Calculations on monoclinic Mn4CoSiB2 in C2/m with r²SCAN yield a compression modulus of 167 GPa. Calculations on triclinic MgV4O10 in P-1 with r2SCAN+U yield a compression modulus of 73 GPa. Measurements on CuFeO2 (R-3m) find a bulk modulus of 156 GPa (3-layer polytype, powder, high-pressure XRD to 10 GPa). Calculations on 3R-CuFeO2 with r2SCAN+U yield a compression modulus of 159 GPa. With r²SCAN, we obtain for Mg2TiVN4 in R-3m a compression modulus of 223 GPa. With r2SCAN+U, we obtain for orthorhombic LiNiOF in Pmmn a compression modulus of 112 GPa. With r2SCAN+rVV10, we obtain for orthorhombic TlCuSiTe3 in P2221 a compression modulus of 41 GPa. Calculations on tetragonal Cr4CoAl3 in P4/mmm with r²SCAN yield a compression modulus of 119 GPa. With r2SCAN+rVV10, we obtain for monoclinic Sb4Se3S3 in P21/m a compression modulus of 27 GPa. With r²SCAN, we obtain for CuNiPd3Se4 in P21 a compression modulus of 68 GPa. With r²SCAN, we obtain for cubic ScNiSb in F-43m a compression modulus of 86 GPa. With r2SCAN+rVV10, we obtain for monoclinic Sb2O5 in C2/c a compression modulus of 159 GPa. With r²SCAN, we obtain for monoclinic Be4SiN4 in Cm a compression modulus of 226 GPa.